DFT results

When TaSeS [R3m] (2/2 SL) is calculated with LDA, the volume is 19.3 Å³/atom.
When Sr₂MgZnP₂F₂ [P2₁/m] (2/2 SL) is calculated with r2SCAN, the volume is 19.0 Å³/atom.
We ran SevenNet-0 (machine-learned potential) on W₂Co₅Ir₅ [Pmmm] (1/1 SL) and found that its volume is 13.2 Å³/atom.
We ran LAK on ceria (CeO2) [Fm-3m] and found that its volume is 13.8 Å³/atom. When it is measured, the volume is 13.20 Å³/atom (diffraction).